We ran r2SCAN on TaGdC2 [R-3m, rhombohedral] and found that its density is 11.24 g/cm³, its energy above competing phases is -10 meV/atom, its cohesive energy is 7.34 eV/atom and its states at Fermi level is 0.17 per eV per atom. When LaIrGe [I41md] is calculated with PBE, the magnetic moment is 0.00 μB per atom. We ran r2SCAN on Ba3Ru2O7 [I4/mmm] (remark: the magnetic order is undecided) and found that its largest atomic moment is 1.14 μB, its magnetisation is 0.28 T, its size of the spin polarisation at Fermi level is 76 % and its lead of parallel spins over the best other order is 1 meV per magnetic atom. When Li5CdGeBi [R3m, rhombohedral] is calculated with HSE06, the formation energy is -0.45 eV per atom. We ran HSE06 on SnSb2O6 [P-31m, trigonal] and found that its volume is 14.4 Å³ per atom. We ran HSE06 on ZnSi4P4Br2 [P-3m1, trigonal] and found that its calculated least direct gap is 2.64 eV. We ran PBEsol on orthorhombic NiTiSi and found that its formation energy is -0.91 eV per atom. When CuGeO3 [Cc, monoclinic] is calculated with rev-vdW-DF2, the calculated least direct gap is 0.52 eV. As measured, CuGeO3 (dehydrated dioptase type, R-3) has a band gap of 3.47 eV (powder, 300 K, UV-VIS reflectance). When ThCs2Cl6 [Fm-3m, cubic] is calculated with HSEsol, the formation energy is -2.34 eV per atom. Experimentally, ThCs2Cl6 (P-3m1) has a formation enthalpy of -2128 kJ/mol (298 K, solution calorimetry in hydrochloric acid). When ReO2Cl3 [P-1, triclinic] is calculated with r2SCAN+rVV10, the formation energy is -1.16 eV per atom. When WVRbBr6 [P3, trigonal] is calculated with r2SCAN+U+rVV10, the magnetic moment is 0.00 μB per atom. We ran r2SCAN on PaLu2S4 [P2/m, monoclinic] (non-spin-polarized) and found that its formation energy is -2.08 eV per atom. When IrO2 [Pa-3] is calculated with PBE, the density is 12.51 g/cm³, the energy above competing phases is 100 meV/atom, the cohesive energy is 5.22 eV/atom and the states at Fermi level is 0.91 per eV per atom. Measurements on IrO2 (tetragonal, P42/mnm) find a density of 11.66 g/cm³ and a cohesive energy of 4.6736 eV per atom (0 K). We ran r2SCAN+rVV10 on CoMn2O6H [Pmn21, orthorhombic] and found that its calculated band gap is 0.94 eV. When Tl2SiF6 [Fm-3m, cubic] is calculated with r2SCAN0, the magnetic moment is 0.00 μB per atom. When Hf2Zr2Cu [I4/mmm] (no spin) is calculated with PBE, the shear modulus is 44 GPa and the Young's modulus is 115 GPa. We ran r2SCAN on ReKO4 [I41/a, tetragonal] and found that its density is 4.73 g/cm³, its energy above competing phases is -211 meV/atom and its cohesive energy is 5.35 eV/atom. In the lab, it shows a density of 4.68 g/cm³ (tetragonal). When K2AgMnCl6 [I4/m] is calculated with r2SCAN+U, the largest atomic moment is 4.18 μB, the magnetisation is 0.19 T, the size of the spin polarisation at Fermi level is 100 % and the lead of parallel spins over the best other order is 55 meV per magnetic atom. When columbite-(Mn) (Nb2MnO6) is calculated with r2SCAN+U, the density is 5.26 g/cm³ and the energy above competing phases is -59 meV/atom. Experiment gives it a density of 5.26 g/cm³ (columbite, pycnometry). We ran a fit to the RPA's screening (on r2SCAN's bands) on ordered KBa0.5Sr0.5As [Pmn21, orthorhombic] and found that its inverse range of the screening is 1.12 Å⁻¹. When CrMgAs [P4/nmm, tetragonal] is calculated with r2SCAN, the density is 4.28 g/cm³, the energy above competing phases is 207 meV/atom, the cohesive energy is 3.01 eV/atom and the states at Fermi level is 0.01 per eV per atom. We ran r2SCAN on SrTl2Cl4 [P4/mmm, tetragonal] and found that its magnetic moment is 0.00 μB per atom. When ReNaO4 [I41/amd, tetragonal] is calculated with r2SCAN, the density is 4.92 g/cm³ and the cohesive energy is 5.29 eV/atom. In experiments on ReNaO4 (I41/a), the density is 5.39 g/cm³. When defect chalcopyrite CdIn2Se4 [I-4] is calculated with r2SCAN+rVV10, the energy given off on taking up O2 is 4.00 eV per molecule and the mass that the first step takes up as O2 is 7.3 %. We ran r2SCAN+U on Eu2NBr [P63/mmc, hexagonal] and found that its energy of the trivalent state above the divalent one is 0.85 eV per ion and its shrinkage in volume from the divalent to the trivalent state is 10.0 %. When HfMgF6 [Fm-3m, cubic] is calculated with r2SCAN, the density is 4.18 g/cm³, the energy above competing phases is -10 meV/atom and the cohesive energy is 5.66 eV/atom. When PdCuBa2O4 [P21/m, monoclinic] is calculated with r2SCAN+rVV10, the density is 6.34 g/cm³ and the cohesive energy is 4.90 eV/atom. When Tl4Ca3Mn2S7 [P-3m1] is calculated with r2SCAN, the magnetic moment is 0.00 μB per atom. We ran r2SCAN on AlAgRb2C6 [Pmm2, orthorhombic] and found that its formation energy is 0.30 eV per atom. We ran r2SCAN+U (U by linear response) on VRuF6 [P-1, triclinic] (element: V) and found that its band gap by r2SCAN+U, with its own U and no V is 4.13 eV. We ran r2SCAN+rVV10 on Ba3Ca3SnBi2 [P-62m] and found that its volume is 37.9 Å³ per atom. We ran r2SCAN+U+rVV10 on Cs3Co2Cl9 [P-3m1] and found that its largest atomic moment is 2.31 μB, its magnetisation is 0.13 T, its size of the spin polarisation at Fermi level is 100 % and its lead of parallel spins over the best other order is 6 meV per magnetic atom.